Measurements on undoped Li2O (Fm-3m) find a band gap of 8.0 eV. With r2SCAN+rVV10, we obtain for Ru substituting for Li in Li2O (space group Fm-3m) (1 in 32) (remark: doubtful) a computed largest energy gap near the Fermi level of 1.892 eV.
Calculations on gallium substituting for aluminum in K2Al2O3F2 (space group C2/m) (12.5% Ga doping) with DFT-HSE06 yield a computed largest energy gap near the Fermi level of 5.647 eV and a computed energy separation between the highest filled and lowest empty states of 5.647 eV.
Calculations on Be2Si2PAs3 (space group C2) with DFT-PBEsol yield a computed largest energy gap near the Fermi level of 0.809 eV and a computed energy separation between the highest filled and lowest empty states of 0.809 eV.
With DD-r2SCANH, we obtain for neutral antisite scandium on the gallium sublattice (site 1 of 2) in ScIn3Ga2N6 (space group P3m1) (supercell size: 36 atoms) a computed largest energy gap near the Fermi level of 2.229 eV and a computed energy separation between the highest filled and lowest empty states of 2.229 eV.
Calculations on 3R-CuAlO2 with DFT-PBEsol yield a computed largest energy gap near the Fermi level of 1.951 eV and a computed energy separation between the highest filled and lowest empty states of 1.951 eV.
Calculations on a neutral missing cesium atom (site 4 of 4) in Cs4FeO3 (space group P-1) (supercell size: 32 atoms) with HSEsol yield a computed largest energy gap near the Fermi level of 1.597 eV, a computed energy separation between the highest filled and lowest empty states of 1.597 eV, a total magnetization of the cell of 15 Bohr magnetons and a highest spin magnetic moment among all atomic sites of 3.405 Bohr magnetons.
With DFT (LDA), we obtain for chlorine substituting for selenium (site 2 of 3) in ordered Sn0.5Ge0.5Se0.5Te0.5 (space group P3m1) (1 of 9 replaced) a computed largest energy gap near the Fermi level of 0.343 eV and a computed energy separation between the highest filled and lowest empty states of 0.000 eV.
Calculations on Ga3AlP2As2 (space group Pm) with r2SCAN+D4 yield a computed largest energy gap near the Fermi level of 1.690 eV and a computed energy separation between the highest filled and lowest empty states of 1.690 eV.
Calculations on fluorine substituting for oxygen in SrRuTeO6 (space group P312) (1 of 18 replaced) with DFT-HSE06 yield a computed largest energy gap near the Fermi level of 1.414 eV, a computed energy separation between the highest filled and lowest empty states of 1.414 eV, a total magnetization of the cell of 5 Bohr magnetons and a highest spin magnetic moment among all atomic sites of 1.228 Bohr magnetons.
With DFT-HSE06, we obtain for Cs2LaLuS4 (space group P-3m1) a computed largest energy gap near the Fermi level of 3.141 eV and a computed energy separation between the highest filled and lowest empty states of 3.141 eV.
Measurements on SnO2 (P42/mnm) find a band gap of 3.5 eV (n-type electrode). Calculations on tellurium substituting for tin in pyrite-type SnO2 (space group Pa-3) (1 of 8 replaced) with r2SCAN+SOC yield a computed largest energy gap near the Fermi level of 1.902 eV and a computed energy separation between the highest filled and lowest empty states of 1.902 eV.
Calculations on MoBr3 (space group Pmmn) with HISS yield a computed largest energy gap near the Fermi level of 3.814 eV, a computed energy separation between the highest filled and lowest empty states of 3.814 eV and a highest spin magnetic moment among all atomic sites of 2.287 Bohr magnetons.
Calculations on a neutral missing oxygen atom (3-fold site) in Sr2FeAs2O6 (space group C2/m) (supercell size: 33 atoms) with DFT-HSE06 (remark: doubtful) yield a computed largest energy gap near the Fermi level of 2.415 eV.
Calculations on a neutral missing iron atom (site 2 of 3) in Ti2Fe3As2 (space group R3m) (supercell size: 28 atoms) with DFT-HSE06 yield a computed largest energy gap near the Fermi level of 0.517 eV and a computed energy separation between the highest filled and lowest empty states of 0.000 eV.
With SOGGA11-X, we obtain for neutral antisite indium on the sulfur sublattice in ordered In0.25Ga0.75Te0.75S0.25 (space group P3m1) (supercell size: 32 atoms) (remark: doubtful: a missing or small moment may come from starting with too little spin, or none) a computed largest energy gap near the Fermi level of 0.339 eV, a computed energy separation between the highest filled and lowest empty states of 0.000 eV, a total magnetization of the cell of 0.000 Bohr magnetons and a highest spin magnetic moment among all atomic sites of 0.000 Bohr magnetons.
With DFT-HSE06, we obtain for sodium substituting for strontium (6-fold site) in Sr3Ga2As4 (space group C2/c) (1 of 12 replaced) a computed largest energy gap near the Fermi level of 1.265 eV and a computed energy separation between the highest filled and lowest empty states of 0.000 eV.
Calculations on ordered InP0.125As0.875 (space group R3m) with DFT-HSE06 yield a computed largest energy gap near the Fermi level of 0.473 eV and a computed energy separation between the highest filled and lowest empty states of 0.473 eV.
With HISS, we obtain for germanium substituting for silicon in a sheet of ScSiSe3 (1 of 8 replaced) a computed largest energy gap near the Fermi level of 2.603 eV and a computed energy separation between the highest filled and lowest empty states of 2.603 eV.
With DFT-PBEsol, we obtain for ordered Mg1.5Zn0.5SiO4 (space group P-3m1) a computed largest energy gap near the Fermi level of 3.993 eV and a computed energy separation between the highest filled and lowest empty states of 3.993 eV.
As measured, undoped YNbO4 (monoclinic fergusonite, C2/c) has a band gap of 4.56 eV (powder, 300 K, diffuse reflectance). With DFT-HSE06, we obtain for Ga substituting for Nb in fergusonite YNbO4 (space group C2/c) (1 in 4) a computed largest energy gap near the Fermi level of 3.256 eV, a computed energy separation between the highest filled and lowest empty states of 1.957 eV, a total magnetization of the cell of 2 Bohr magnetons and a highest spin magnetic moment among all atomic sites of 0.777 Bohr magnetons.
Calculations on MgVO3 (space group Cmcm) with LC-ωPBE (remark: doubtful) yield a computed largest energy gap near the Fermi level of 10.00 eV.
Experiment gives Ag3PS4 (Pmn21) a band gap of 2.43 eV (powder, diffuse reflectance). With WC, we obtain for Ag3PS4 (space group Pmn2_1) a computed largest energy gap near the Fermi level of 1.186 eV and a computed energy separation between the highest filled and lowest empty states of 1.186 eV.
With DFT-HSE06, we obtain for Na2UTeO7 (space group Ama2) a computed largest energy gap near the Fermi level of 3.847 eV and a computed energy separation between the highest filled and lowest empty states of 3.847 eV.
Calculations on Zn3Mo2O9 (space group P2_1/m) with AM05 yield a computed largest energy gap near the Fermi level of 3.337 eV and a computed energy separation between the highest filled and lowest empty states of 3.337 eV.